Simulation summary

Crystal	Symmetry	System	Functional	Remark	Result	experiment
ordered Ba₀.₅Ca₀.₅Pt	No. 59	-	r2SCAN	-	calculated band gap 0.00 eV	-
Li₂BaPt₂	No. 139	-	r2SCAN	-	density 8.64 g/cm³; energy above competing phases 63 meV/atom; cohesive energy 3.93 eV/atom; states at Fermi level 0.14 per eV per atom	-
SmY₂Pd₂	No. 148	-	r2SCAN	-	formation energy -0.71 eV/atom	-
LiAlW2O8	C2/c	-	NEVPT2	-	energy of Cr³⁺'s ⁴T2 band 2.03 eV; energy of Cr³⁺'s ⁴T1(F) band 3.09 eV	-
H–Si–Si(O)(O)–CH3 dimers at −0.5% strain	-	-	Quantum ESPRESSO (PBE, equivalent core)	-	Si 2p shift of the left atom 0.41 eV	-
NaAs4O6Br	P6/mmm	(0001) surface	band alignment in G0W0 (on r2SCAN's bands)	-	ionisation energy by G0W0 7.57 eV; electron affinity by G0W0 at the most stable face 2.22 eV	-
CdI2-type FeBr₂	-	-	r2SCAN+rVV10	-	magnetisation 0.00 T	saturation moment per atom = 1.416 μB (in a saturating field, 4.2 K, magnetization above the metamagnetic transition at 3.15 T)
Y2O2(CO3)	C2/c	-	r2SCAN	-	formation energy -3.09 eV/atom	-
HfO(SO₄)	No. 15	-	r2SCAN	-	density 5.10 g/cm³; energy above competing phases 49 meV/atom; cohesive energy 5.74 eV/atom	-
Zr₄Cu₇Ga₄	No. 215	-	r2SCAN	-	formation energy -0.35 eV/atom	-
Zr7Pd13	P4/mmm	-	r2SCAN	-	net magnetic moment 0.00 μB/atom	-
Hf₅Pt₁₉	No. 189	-	r2SCAN	-	volume 16.0 Å³/atom	-
alpha-PbO2-type GeO₂	-	-	r2SCAN	-	formation energy -1.78 eV/atom	GeO2 (phase not stated): formation enthalpy = -128.6 kcal/mol (298 K)
GeSi6C7	Cmc21	-	r2SCAN	-	calculated band gap 2.52 eV	-
LaAu	No. 221	(110) slab	PBE	-	work function 2.82 eV	-
Hf₂Pd	No. 139	(001) slab	r2SCAN	-	surface energy 1.77 J/m2	-
V2Si2O9	P-3m1	-	DD-r2SCANH	-	excess of the least direct gap over the band gap by DD-r2SCANH 0.04 eV	-
NiPdO₄	No. 14	-	HSE06	-	calculated band gap 1.73 eV	-
SnTa₂O₇	No. 119	-	r2SCAN+rVV10	-	volume 13.7 Å³/atom	SnTa2O7 (C2/c): volume = 11.56 Å³/atom (diffraction)
UCo₂Ge₂	No. 139	-	r2SCAN	-	formation energy -0.41 eV/atom	-
Ge: the Ge(001) surface with 1 Cl, 1 Ge, 1 S and 2 H added, structure 3ece2c	-	-	our DFT code (PBEsol)	-	energy from the start -2.93 eV	-
Gd₃Lu₂Pt₂Pb	No. 121	-	r2SCAN	the magnetic order is undecided	largest atomic moment 7.20 μB; magnetisation 1.30 T; size of the spin polarisation at Fermi level 1 %; lead of parallel spins over the best other order 0.0 meV per magnetic atom	-
GdO(OH)	No. 11	-	r2SCAN	-	net magnetic moment 0.00 μB/atom	-
GaSb, doped with 10^19.8 cm⁻³ Be, grown at 700 °C with anion share 1 and 10^−1 bar of hydrogen, annealed at 400 °C	-	-	HSE (33% exact exchange) defect energies in mass action	-	log10 of the holes per cm³ 19.80; log10 of the solubility per cm³ 20.14; supersaturation -0.167 eV	-
Sc₂Ni₂Sn	No. 127	-	r2SCAN	-	density 6.43 g/cm³; energy above competing phases 8 meV/atom; cohesive energy 4.72 eV/atom; states at Fermi level 0.69 per eV per atom	-
surface with H-Si-O-Si-SH dimer units	-	-	PBE	-	strain and crowding energy 0.12 eV per dimer; ionisation energy 4.93 eV	-
Sc2Hf4Si3	I4/mcm	-	r2SCAN	-	formation energy -0.70 eV/atom	-
TiW₄As₄	No. 87	(310) slab	r2SCAN	-	work function 4.54 eV	-
Na₃ScBr₆	No. 148	-	r2SCAN+rVV10	-	volume 28.5 Å³/atom	Na3ScBr6 (P-31c): volume = 29.78 Å³/atom (diffraction)
reedmergnerite (NaSi₃BO₈)	-	-	r2SCAN	-	calculated band gap 6.00 eV	-
aluminum-doped 4H-SiC with a doping concentration of 10^17.8 cm⁻³, annealed at 1200 °C after growth at 1200 °C, an anion share of 1 and a hydrogen pressure of 10^−1 bar	-	-	our DFT code (r2SCAN)	hydrogen from H2 or its compound with the anion, whichever gives it the lower chemical potential; an upper limit	log10 of the compensating charge per cm³ 12	-
Pb₃Mg₄TiO₁₂	No. 146	(112̄0) slab	r2SCAN+rVV10	-	semilocal ionisation energy 7.58 eV; semilocal electron affinity 5.71 eV	-